First-principles data

Calculations on CaFe2Br8 (calcium iron bromide) (#12) with r2SCAN+U+rVV10 yield a mean atomic volume of 32 Å³/atom.
With DFT-r2SCAN, we obtain for Y4ZnS3 (I4/mmm) a mean atomic volume of 22 Å³/atom.
Calculations on L21 Rh2CuSn with DFT-r2SCAN yield a mean atomic volume of 15 Å³/atom. Experiment gives Rh2CuSn (Fm-3m) a volume of 14.51 Å³/atom (diffraction).
Calculations on RbLu2CuSe3S (#63) with DFT-r2SCAN yield a mean atomic volume of 24 Å³/atom.
With DFT-r2SCAN, we obtain for intermetallic Fe2Rh3Pd (#123) a mean atomic volume of 14 Å³/atom.
With DFT-r2SCAN, we obtain for Ta2Ge (Pnma) a mean atomic volume of 17 Å³/atom.
Calculations on Ti5FeIr6 (Immm) with DFT-r2SCAN yield a mean atomic volume of 15 Å³/atom.
Calculations on intermetallic SrAgSn2 (#63) with DFT-r2SCAN yield a mean atomic volume of 28 Å³/atom.
With DFT-r2SCAN, we obtain for CaAu4Ge2 (C2/m) a mean atomic volume of 21 Å³/atom.
Calculations on intermetallic Ca2Pt3ZnSn4 (#115) with DFT-r2SCAN yield a mean atomic volume of 22 Å³/atom.
With DFT-r2SCAN, we obtain for intermetallic Ti3Ir2Zn2 (#65) a mean atomic volume of 15 Å³/atom.
With DFT-r2SCAN, we obtain for intermetallic TiNb5Mo6 (#71) a mean atomic volume of 17 Å³/atom.
Calculations on intermetallic In2GaBi (#11) with r2SCAN+rVV10 yield a mean atomic volume of 26 Å³/atom.
With r2SCAN+U, we obtain for Sr3CrSbO7 (#107) a mean atomic volume of 13 Å³/atom.
With DFT-r2SCAN, we obtain for Rb3MnH6 (rubidium manganese hydride) (#225) a mean atomic volume of 16 Å³/atom.
With DFT-r2SCAN, we obtain for intermetallic CuAu2Zn (#119) a mean atomic volume of 15 Å³/atom.